Measurements on Bi2WO6 (Pca21) find a formation enthalpy of -1441 kJ/mol (oxide-melt solution calorimetry).
Q: What does r2SCAN meta-GGA give for Bi2WO6 (BWO) in C2/m?
A: The formation energy is -1.8 eV/atom.